Simulation summary

PBE+rVV10L predicts that Al<sub>4</sub>Ir<sub>3</sub> (No. 12) (remark: doubtful: the cell's symmetry or starting geometry may have kept it from a lower structure) has a density of states at the Fermi level of 0.381 states/eV per atom.
GGA-PBEsol predicts that rhombohedral GeTe ((0001) biaxial strain, ε = -0.8%) has an energy relative to the unstrained cell of 1.140 meV/atom and a mean in-plane stress, positive in tension of -0.826 GPa.
r²SCAN gives SnSiGe2 (I-42d) (+1.5% biaxial strain in the (001) plane) a calculated band gap of 0.43 eV.
r²SCAN gives Cd5SeTe4 (I4/mmm) (at 4 GPa) a lattice constant a of 4.160 Å, a lattice constant c of 29.56 Å, a density of 7.475 g/cm³, a mean distance to the nearest neighbour of 2.881 Å, a shortest distance from Se to its first shell of neighbours of 2.780 Å and a longest distance from Se to its first shell of neighbours of 2.941 Å.
rev-vdW-DF2 gives Al<sub>6</sub>Ni (No. 166) a density of states within about 0.2 eV of the Fermi level of 0.397 states/eV per atom.
GGA-PBEsol predicts that CuLiO<sub>4</sub>V (No. 74) (under biaxial strain of -4.5% in the (010) plane, other dimensions fixed) has a largest spin moment on one atom of 0.597 μB and an energy relative to the unstrained cell of 37.80 meV/atom. In the lab, unstrained CuLiO4V (orthorhombically distorted inverse spinel, Imma) shows an ordered moment of 0.31 μB (single crystal, for Cu, elastic neutron diffraction).
LAK gives I<sub>3</sub>InTl<sub>2</sub> (No. 65) (external pressure of 1.5 GPa) a calculated smallest direct gap of 1.746 eV.
GGA-PBEsol predicts that BaOSZn (No. 63) ((100) biaxial strain, ε = +1.2%) has a longest distance from S to its first shell of neighbours of 2.306 Å and a strain normal to the (100) plane of -0.697 %.
GGA-PBE gives AsPTa<sub>2</sub> (No. 44) (uniaxial strain ε = -0.5% along [010]) a volume of 16.7 Å³/atom.
PET-OMat-S (machine-learned potential) gives MnNi<sub>2</sub>Pt (No. 47) (uniaxial strain ε = -1% along [001]) a volume of 12.7 Å³/atom.
GGA-PBE gives HfO<sub>8</sub>Ti<sub>3</sub> (No. 3) (remark: without LO-TO splitting) a highest zone-center phonon frequency of 783 cm-1.
GGA-PBEsol predicts that Li3PO4 (Pnma) (-3% biaxial strain in the (001) plane, other dimensions held) has a mean distance to the nearest neighbour of 1.669 Å, a shortest distance from O to its first shell of neighbours of 1.540 Å and a longest distance from O to its first shell of neighbours of 1.548 Å.